Hf4ZnN2 (Cmcm) / r2SCAN+rVV10 / atomic volume: 14.7 Å³ per atom
tetragonal PrCo2Ge2 (I4/mmm), treated as non-magnetic / r2SCAN meta-GGA / atomic volume: 16.6 Å³ per atom
Al2GeO5 (Pnnm) / HSE06 hybrid DFT / atomic volume: 11.3 Å³ per atom
orthorhombic GdPd (Cmcm) / r2SCAN meta-GGA / atomic volume: 22.9 Å³ per atom [experiment: volume = 22.41 Å³/atom (diffraction)]
Cs16NaCu15Se16 (C2/m) / HSEsol / atomic volume: 32.9 Å³ per atom
Sr2ZnMoO6 (I4/m) / HSE06 hybrid DFT / atomic volume: 12.4 Å³ per atom [experiment: volume = 12.46 Å³/atom (diffraction)]
tetragonal MgP2N4 (I-4) / r2SCAN+rVV10 / atomic volume: 10.7 Å³ per atom
DyH2I (R-3m) / optB86b-vdW / atomic volume: 17.5 Å³ per atom
rutile molybdenum dioxide (P42/mnm) / r2SCAN+U+rVV10 / atomic volume: 11.5 Å³ per atom [experiment: volume = 11.02 Å³/atom (diffraction)]
orthorhombic LiGe2N3 (Cmc21) / HSE06+D3 / atomic volume: 10.7 Å³ per atom
HfZr2N4 (Cmcm) / r2SCANh / atomic volume: 12.1 Å³ per atom
NiCu8 (I4/mmm) / r2SCAN meta-GGA / atomic volume: 11.3 Å³ per atom
Y24Al7WO48 (P1) / r2SCAN meta-GGA / atomic volume: 13.2 Å³ per atom
chalcopyrite CaGeN2 / r2SCAN meta-GGA / atomic volume: 13.1 Å³ per atom
hexagonal Zr3GeN2 (P63/mmc) / r2SCAN meta-GGA / atomic volume: 14.5 Å³ per atom
alpha-NaMnO2 (C2/m) / r2SCAN+U / atomic volume: 10.8 Å³ per atom [experiment: volume = 10.70 Å³/atom (diffraction)]